BaZrO<sub>3</sub> (barium zirconium oxide) (I4/mcm, #140), biaxially strained by +1.5% in the (001) plane by rVV10 (remark: doubtful) => mean atomic volume 15.6 Å³ per atom [experiment: unstrained BaZrO3 (Pm-3m): volume 14.73 Å³/atom (diffraction)]